{"formula": "trigonal N₂ScY", "sg": "P3m1", "case": "fixed ScInN₂ cell", "xc": "DFT-PBE", "CBM effective mass [m0]": 0.63}
{"formula": "hexagonal CaLiP", "sg": "P6̄2m", "case": "(0001) plane strained biaxially by +1%", "xc": "AM05", "CBM effective mass [m0]": 0.35}
{"formula": "tetragonal Ga₄Na", "sg": "I4/mmm", "case": "uniaxially strained by +1% along [001], zero transverse strain", "xc": "DFT-PBEsol", "minimum optical phonon frequency ω_min at the Γ point (imaginary modes negative) [cm⁻¹]": 58.27}
{"formula": "hexagonal MoN", "sg": "P6̄2m", "xc": "PW91", "mean atomic volume [Å³/atom]": 11, "expt.": "MoN (P63mc): volume = 10.01 Å³/atom (diffraction)"}
{"formula": "Pd4GeSi", "sg": "Pmmn", "case": "at 2 GPa", "xc": "DFT-r2SCAN", "d_max from Pd to its first coordination shell [Å]": 2.889, "volume change [%]": -1.192}
{"formula": "cubic BrNa", "sg": "Fm3̄m", "case": "fixed NaCl cell", "xc": "PBEsol+D3(BJ)", "computed band-gap energy [eV]": 4.6, "expt.": "unstrained BrNa (rock-salt, Fm-3m): band gap = 7.5 eV (approximate)"}
{"formula": "trigonal Hf₄N₆NbZr", "sg": "P3m1", "xc": "DFT-PBE", "ΔHf [eV per atom]": -1.6}
{"formula": "InGaAlAs3", "sg": "Pmm2", "case": "-0.75% uniaxial strain along [001]", "xc": "PBE0", "computed minimum direct band gap [eV]": 2.031}
{"formula": "orthorhombic ordered Zr₀.₅Ti₀.₅Si₂", "sg": "Amm2", "case": "12 GPa", "xc": "DFT-PBE", "density of electronic states g(E) within roughly 0.2 eV on either side of the Fermi level [states/eV per atom]": 0.212}
{"formula": "hexagonal Mo₂N₃W", "sg": "P6̄m2", "case": "(112̄0) plane strained biaxially by +1%", "xc": "DFT-r2SCAN", "strain perpendicular to the (112̄0) plane [%]": -0.746}
{"formula": "orthorhombic Ge₂NiPd", "sg": "Pmn2₁", "case": "+0.5% uniaxial strain parallel to [001]", "xc": "DFT-r2SCAN", "density of electronic states g(E) within roughly 0.2 eV on either side of the Fermi level [states/eV per atom]": 0.307, "strain energy per atom [meV/atom]": 0.125, "longitudinal stress in uniaxial tension (+) or compression (−) [GPa]": 0.614}
{"formula": "orthorhombic CrSi₄W", "sg": "Cmmm", "case": "(001) plane strained biaxially by +1.6%", "xc": "DFT (LDA)", "remark": "doubtful", "strain energy per atom [meV/atom]": 10.70}
{"formula": "monoclinic ordered AlP₀.₆As₀.₄", "sg": "Cm", "xc": "GFN1-xTB (tight binding)", "mean atomic volume [Å³/atom]": 21}
{"formula": "marcasite-type RuAs2", "sg": "Pnnm", "case": "+1% biaxial strain in the (001) plane", "xc": "SevenNet-l3i5+D3(BJ) (machine-learned potential)", "mean atomic volume [Å³/atom]": 17, "expt.": "unstrained RuAs2 (Pnnm): volume = 16.61 Å³/atom (diffraction)"}
{"formula": "hexagonal CHf", "sg": "P6₃/mmc", "xc": "DFT (LDA)", "remark": "doubtful", "avg. Fermi velocity vF [10⁵ m/s]": 4.625}
{"formula": "ZrTiN2", "sg": "P4/mmm", "case": "+1.5% biaxial strain in the (100) plane", "xc": "DFT-PBEsol", "computed band-gap energy [eV]": 0.0}
{"formula": "monoclinic Al₄As₂PSb", "sg": "Pm", "xc": "PET-MAD-S 1.6 (machine-learned potential)", "mean atomic volume [Å³/atom]": 24}
{"formula": "ottemannite S₃Sn₂", "sg": "Pnma", "xc": "TASK", "computed minimum direct band gap [eV]": 1.093}
{"formula": "AgCl₆Cs₂Sb double perovskite", "case": "sheared by +5.4% between the [110] and [001] axes", "xc": "TPSS", "remark": "doubtful", "hole eff. mass (directional harmonic avg.) [m0]": 0.432}
{"formula": "BaMg2Bi2", "sg": "P-3m1", "xc": "DFT-PBE", "elastic constant C33 [GPa]": 57.32, "elastic constant C44 [GPa]": 22.52, "ν (Hill average)": 0.232, "longitudinal sound velocity vl (polycrystalline) [km s⁻¹]": 3.225, "transverse elastic wave velocity in the polycrystal [km s⁻¹]": 1.905, "Debye temperature from elastic wave velocities [K]": 192.1}
{"formula": "Pb2HfTiO6", "sg": "P4mm", "case": "-1% biaxial strain in the (001) plane", "xc": "DFT-PBE", "hole eff. mass (directional harmonic avg.) [m0]": 0.549, "strain energy per atom [meV/atom]": 1.422, "mean in-plane normal stress in the tension-positive convention [GPa]": -1.521}
{"formula": "ordered InTe₀.₅Se₀.₅", "case": "nanosheet, uniaxial strain εyy = -2%, y in-plane and ⊥ shortest lattice vector", "xc": "DFT-PBEsol", "strain energy per atom [meV/atom]": 2.145, "in-plane uniaxial stress (+ tensile, − compressive) [N/m]": -0.929}
{"formula": "orthorhombic In₁₁Nd₅Ni₆", "sg": "Cmmm", "xc": "DFT-PBE", "ΔHf [eV per atom]": -0.4}
{"formula": "BaSrNb2O6", "sg": "P4/mmm", "xc": "DFT-PBE", "calculated density [g/cm3]": 6.150, "mean nearest-neighbor separation [Å]": 2.205, "lattice parameter a [Å]": 4.091, "c-axis length [Å]": 8.178, "⟨dNN⟩ (Nb site, 6-fold coordination) [Å]": 2.045}
{"formula": "trigonal ordered Sn₀.₂Si₀.₈C", "sg": "P3m1", "case": "(0001) plane strained biaxially by -3.6%", "xc": "GFN1-xTB (tight binding)", "mean atomic volume [Å³/atom]": 11}
{"formula": "trigonal ordered In₀.₅Ga₀.₅N", "sg": "P3m1", "case": "(0001) in-plane biaxial strain of +2%, no out-of-plane cell relaxation", "xc": "HSE06@PBE", "computed band-gap energy [eV]": 1.0, "expt.": "In0.5Ga0.5N (alloy, wurtzite, P63mc): band gap = 1.75 eV (film, 295 K, optical absorption)"}
{"formula": "Al3PAsSb", "sg": "Imm2", "xc": "PET-MAD-S 1.6 (machine-learned potential)", "minimum optical phonon frequency ω_min at the Γ point (imaginary modes negative) [cm⁻¹]": 76.70}
{"formula": "TaVO5", "sg": "P21/m", "case": "+2.4% biaxial strain in the (001) plane", "xc": "DFT-PBEsol", "hole eff. mass (directional harmonic avg.) [m0]": 2.301, "mean in-plane normal stress in the tension-positive convention [GPa]": 4.557}
{"formula": "Bi₂SeTe₂", "case": "nanosheet", "xc": "DFT-PBEsol", "minimum optical phonon frequency ω_min at the Γ point (imaginary modes negative) [cm⁻¹]": 39.64}
{"formula": "monoclinic Co₅Pd₃Si₈", "sg": "Cm", "case": "+1% uniaxial strain parallel to [100]", "xc": "DFT-PBE", "computed band-gap energy [eV]": 0.0}
{"formula": "tetragonal AgZr₂", "sg": "I4/mmm", "xc": "DFT (LDA)", "remark": "doubtful", "avg. Fermi velocity vF [10⁵ m/s]": 4.181}
{"formula": "rock-salt SnTe", "sg": "Fm-3m", "xc": "DFT-PBEsol", "mean atomic volume [Å³/atom]": 31, "expt.": "volume = 31.55 Å³/atom (diffraction)"}